Calculated properties

With r2SCAN+rVV10, we obtain for Na2O2Sr (#164) a bulk modulus of 71 GPa.
Calculations on PtSSi (#29) with HSE yield a volume of 16.1 Å³ per atom.
With RPBE, we obtain for the (010) surface of SmRhIn2 (Cmcm) an adsorption energy of H by RPBE of -0.06 eV, an adsorption energy of S by RPBE of -2.01 eV and an adsorption energy of H less that of S by RPBE of 1.95 eV.
With r2SCAN+U, we obtain for AgFeO7V2 (#2) a largest atomic moment of 3.98 μB, a magnetisation of 0.00 T and a lead of parallel spins over the best other order of -4 meV per magnetic atom.
Calculations on Sr_Y in orthorhombic F3Y with the study of a defect (r2SCAN, along one configuration coordinate) yield a width of the defect's emission band at half its height, at 300 K of 0.79 eV and a defect's Huang-Rhys factor of 47.6.
Calculations on Ga8N3Ti12 (#155) with r²SCAN yield a volume of 13.9 Å³ per atom.
Calculations on Hg12Mg3S16W(001) surface (#217) with r2SCAN+rVV10 yield a surface energy of 0.32 J/m².
Calculations on stillwellite-type BBaO5P with HSE yield a theoretical least direct gap of 7.53 eV and a theoretical band gap with spin-orbit coupling of 7.53 eV.
Calculations on Al2LaSi2 (#164) with r²SCAN yield a shear modulus of 43 GPa and a Young's modulus of 109 GPa.
With evGW0 from r2SCAN, we obtain for Ge2LiN3 (#36) a least direct gap by evGW0 of 5.23 eV. As measured, it has a band gap of 4.16 eV.
Calculations on a neutral Cu vacancy in K2Dy4Cu4Se9 (C2/m) with r²SCAN (remark: 4f moments left out) yield a change of the net moment by a vacancy of 0.00 μB.
Calculations on O6P4(111) surface (#11) with r2SCAN+rVV10 yield a surface energy of 0.14 J/m².
Calculations on GaTa(211) surface (#123) with r²SCAN yield a work function of 4.06 eV.
Calculations on Ga3La3Pt8 (#12) with r²SCAN yield a magnetic moment of 0.00 μB per atom.
With r2SCAN+rVV10, we obtain for Ni2TaTe2 (#62) a volume of 19.8 Å³ per atom. When Ni2TaTe2 (Pnma) is measured, the volume is 19.68 Å³/atom (diffraction).
With HSE, we obtain for Al15AsGa32O72 (#143) a theoretical band gap of 3.29 eV.
Calculations on B3Co7Gd2 (#191) with r²SCAN yield a density of 9.04 g/cm³, an energy above competing phases of 38 meV/atom, a cohesive energy of 5.26 eV/atom and a states at Fermi level of 0.47 per eV per atom.
With r²SCAN, we obtain for BaY2S4 (Pnma) an electrons' distance to the next band at their edge of 0.58 eV, a holes' least distance to the next band, among the states near their edge of 0.00 eV, a hole mass in the lightest direction of 0.51 mₑ, a hole mass in the heaviest direction of 2.50 mₑ, a distance from the holes' edge to the other spin's of 0.00 eV and a holes' distance to the next band at their edge of 0.15 eV.
Calculations on HfSb16Si7Zn8 (#82) with HSEsol yield a volume of 27.3 Å³ per atom.
Calculations on Al3Ba12Co5O30Sm4 (#1) with r²SCAN yield a bulk modulus of 93 GPa.
Calculations on Ba2O8SrV2 (#160) with HSE yield a theoretical band gap of 5.35 eV.
With r²SCAN, we obtain for CuK5Sb2 (#166) a volume of 35.8 Å³ per atom.
With r²SCAN, we obtain for double perovskite Ca2InO6Os an elongation of the equilibrium shape of 1.07, a flatness of the equilibrium shape of 1, a share of the equilibrium shape on its main form of face of 21 %, a mean surface energy of the equilibrium shape of 1.387 J/m², a formation energy of a 5 nm particle of -2.113 eV per atom and a sphericity of the equilibrium shape of 0.95.
Calculations on dilute-limit Po incorporation in CNZr2 (#166) with r²SCAN yield a heat of solution of Po on Zr's site of 5.58 eV, a heat of solution of Po on Zr's site at saturation of 5.66 eV and a change of volume by one atom of Po on Zr's site of 7.2 Å³.
Calculations on La16MnPd31B32C16 (I-42m) with GGA-PBEsol yield a density of 8.10 g/cm³, an energy above competing phases of 25 meV/atom and a states at Fermi level of 0.38 per eV per atom.
With r2SCAN+rVV10, we obtain for Cd2SeTe2Zn (#36) a volume of 30.1 Å³ per atom.
Calculations on perovskite CrHoO3(121) surface with band alignment (HSE06, as a correction to r2SCAN+rVV10) (remark: about 0.3 eV less on a face of like energy; 4f levels left out) yield a limiting barrier from silicon by HSE06 of 1.30 eV and a barrier for holes from silicon by HSE06 at the most stable face of 1.30 eV.
With r²SCAN, we obtain for MgOY3 (#221) an elongation of the equilibrium shape of 1, a flatness of the equilibrium shape of 1, a share of the equilibrium shape on its main form of face of 41 %, a mean surface energy of the equilibrium shape of 1.122 J/m², a formation energy of a 5 nm particle of -1.109 eV per atom and a sphericity of the equilibrium shape of 0.96.
With r²SCAN, we obtain for Pt4Ta(121) surface (#87) a work function of 5.19 eV.
Calculations on the (021) surface of LuGe2 (Cmcm) with r²SCAN yield a work function of 4.51 eV.
Calculations on B4HfTa2(107) surface (#71) with r²SCAN yield a surface energy of 3.68 J/m².
With DD-r2SCANH with spin-orbit coupling, we obtain for CaO8Sb4 (#2) an excess of the least direct gap over the band gap by DD-r2SCANH of 0.26 eV.